When H3Cu2O3Cl (R-3m) ((10-10) biaxial strain, ε = +2.4%) is calculated with r2SCAN, the c-axis length is 14.08 angstrom, the ρ_calc is 3.715 g/cm^3, the mean nearest-neighbour distance is 1.326 angstrom, the shortest Cu nearest-neighbour distance is 1.932 angstrom, the longest Cu–neighbour distance in the first coordination sphere is 2.455 angstrom and the strain component in the direction normal to (10-10) is -3.644 %. Experimentally, unstrained H3Cu2O3Cl (paratacamite, R-3m) has a density of 3.74 g/cm³. Experimentally, unstrained H3Cu2O3Cl (R-3m) has a = 6.827, c = 14.041 Å (diffraction). When PtNiGeSi (Pmc21) (+0.75% shear strain between [001] and [100]) is calculated with MACE-MPA-0 (machine-learned potential), the strain energy per atom is 0.197 meV atom⁻¹ and the shear stress is 0.584 GPa. We ran PET-OMAD-S (machine-learned potential) on Pb2Cd2SnSe5 (R3m) and found that its Voigt–Reuss–Hill shear modulus is 22.27 GPa, its E_VRH is 58.82 GPa, its second-order elastic constant C11 is 80.27 GPa, its second-order elastic constant C12 is 36.00 GPa, its second-order elastic constant C13 is 45.46 GPa and its second-order elastic constant C33 is 77.50 GPa. We ran r2SCAN on Rh2S3 (R-3c) (at 3 GPa) and found that its mean atomic volume is 16 Å³/atom. In the lab, Rh2S3 (Pbcn) at ambient pressure shows a volume of 15.54 Å³/atom (diffraction).